formula; symmetry; case; method; remark; result; experimental value
tetragonal BaMoO₄; -; -; revPBE; -; "lattice constant a 5.721 Å; lattice constant c 13.161 Å"; a = 5.585, c = 12.829 Å (powder XRD)
RbAg₂SbS₄; P3₂21, no. 154; -; DFT (PBEsol); -; volume 26.0 Å³ per atom; volume = 26.49 Å³/atom (diffraction)
KZn4(BO3)3; P2/c; on the r2SCAN structure; LC-ωPBE; -; calculated least direct gap 10.41 eV; -
D0a NbNi₃; -; -; DFT (PBE); -; "lattice constant a 4.254 Å; lattice constant b 5.117 Å; lattice constant c 4.555 Å"; a = 4.25, b = 5.11, c = 4.54 Å (diffraction, on the paper's own axes)
PdTe2; P-3m1; -; vdW-DF3-opt2; -; energy of formation -0.34 eV per atom; formation enthalpy = -75.75 kJ/mol (298.15 K, solution calorimetry)
YNiSb; F-43m; -; DFT (PBE); -; energy of formation -0.91 eV per atom; -
pyrope garnet Mg₃Al₂Si₃O₁₂; -; -; r2SCANh; -; bulk modulus 179 GPa; bulk modulus = 179 GPa (garnet, 300 K, natural sample, K' fixed at 4, high-pressure compression)
Cs₃As; P6₃cm, no. 185; -; revPBE; -; "lattice constant a 11.396 Å; lattice constant c 11.669 Å"; a = 10.783, c = 11.147 Å (single crystal, 293 K, single-crystal X-ray diffraction)
Bi₃O₄Cl; C2/c, no. 15; -; HSE06 hybrid DFT; -; calculated band gap 3.72 eV; band gap = 3.16 eV (powder, optical absorption edge)
Sr₂YNbO₆; P2₁/c, no. 14; -; r2SCAN meta-GGA; of the electrons alone, at long wavelengths; "refractive index 2.05; birefringence 0.0106"; -
γ-Sn₃N₄; -; -; vdW-DF3-opt2; -; bulk modulus 167 GPa; bulk modulus = 149 GPa (γ, spinel, equation of state)
Eu₂W₃O₁₂; C2/c, no. 15; -; PBEsol+U; on the crystal relaxed again in that, with a U of 8.8 eV on Eu and 6.2 eV on W; static permittivity 11.7; -
NaBrO₃; P2₁3, no. 198; -; revPBE; -; electronic permittivity 2.50; -
BiCu3S3; P212121; -; PBE+D3; "it relaxed far from the starting structure; the highest polar mode's"; TO phonon at Γ 355 cm⁻¹; -
Tl₂CdSnSe₄; I4̄2m, no. 121; -; HSE06+D3; -; "lattice constant a 7.903 Å; lattice constant c 6.806 Å"; a = 8.049, c = 6.857 Å (polycrystal, powder X-ray diffraction)
NaBa2Cu3S5; C2/m; -; LAK; -; "lattice constant a 16.741 Å; lattice constant b 5.583 Å; lattice constant c 10.544 Å; cell angle β 98.49 degrees"; -
LiAl(PO4)(OH); P-1; -; HSEsol; -; "lattice constant a 4.996 Å; lattice constant b 5.163 Å; lattice constant c 6.992 Å; cell angle α 106.48 degrees; cell angle β 109.25 degrees; cell angle γ 98.04 degrees"; a = 5.18, b = 7.15, c = 5.04 Å (triclinic montebrasite, structure determination from earlier work, on the paper's own axes)
Ba₃Bi₂TeO₉; P3̄c1, no. 165; -; revPBE+D3; -; "lattice constant a 6.233 Å; lattice constant c 14.832 Å"; a = 6.183, c = 14.864 Å (diffraction)
Li; Im3̄m, no. 229; -; BLYP; -; bulk modulus 14 GPa; bulk modulus = 11.6 GPa (300 K)
rutile IrO₂; -; -; MACE-MPA-0 (a learned potential that was trained on PBE), at its own relaxed structure and not DFT's; -; energy of formation -0.70 eV per atom; formation enthalpy = -249.4 kJ/mol (tetragonal, 298 K)
CsPbI₂Br; Pnma, no. 62; -; HSE06 hybrid DFT; -; volume 46.5 Å³ per atom; CsPbI2Br (P21/m): volume = 48.16 Å³/atom (295 K, diffraction)
Pb₇Bi₄Se₁₃; C2/m, no. 12; on the r2SCAN+rVV10 structure; r2SCANh; -; calculated band gap 1.15 eV; band gap = 0.29 eV (monoclinic)
K₂CuGa₃Se₆; C2/c, no. 15; -; PBE0; -; energy of formation -0.96 eV per atom; -
Re₃B; Cmcm, no. 63; -; vdW-DF-cx; from a calculation that gave no moduli; "elastic constant C11 612 GPa; elastic constant C12 281 GPa; elastic constant C13 275 GPa; elastic constant C33 587 GPa; elastic constant C44 -45.7 GPa; elastic constant C66 242 GPa"; -